* LiAgCrO4 (space group I-4), +3.6% uniaxial strain along [001]: revTPSS strain energy per atom 1.302 meV/atom, longitudinal stress in uniaxial tension (+) or compression (−) 0.827 GPa
* La2Y3LuO9 (space group P3m1): PBEsol average electron effective mass 1.01 m₀
* Ba3Y4O9 (space group R3), -1% biaxial strain in the (10-10) plane: HSE06 calculated smallest valence-to-conduction band gap at the same k-point 4.973 eV [measured: unstrained Ba3Y4O9 (R3): band gap = 5.59 eV (powder, diffuse reflectance)]
* Hf3Ir2PdGaAl2 (space group Amm2): PBEsol reflectance (589 nm) 51.86 %, optical extinction coefficient at a wavelength of 589 nm 2.973, real part of the complex refractive index at 193 nm 1.307, optical extinction coefficient at a wavelength of 193 nm 2.319
* Ga4NP2As (space group Pmm2): mBEEF cell volume per atom 18.3 Å³ per atom
* Zr3SSe5 (space group Cm): rev-vdW-DF2 (remark: doubtful: the gap is so narrow that the bands may be inverted) average electron effective mass 0.45 m₀
* RbMgCrF6 (space group P312): SCAN0 magnetic moment 0.33 μB per atom
* C24H16S2 (space group P2_1/c), external pressure of 0.5 GPa: r2SCAN+D3(BJ)-ATM hole effective mass (harmonic mean over directions) 2.290 m₀
* Pr2O2Se (space group P-3m1), at the lattice parameters of Pr2O2S: HSE06 magnetic moment 0.80 μB per atom
* KH2PO3S (space group Cm): PBEsol static εr 6.9
* Ti5Au (space group P4/mmm): HSE06 electronic DOS in a window of about ±0.2 eV centered on the Fermi energy 0.720 states/eV per atom
* LaTaO4 (space group I4_1/a), external pressure of 20 GPa: r2SCAN cell parameter a 5.236 Å, unit-cell edge length c 10.79 Å, density 8.616 g/cm3, ⟨dNN⟩ 1.956 Å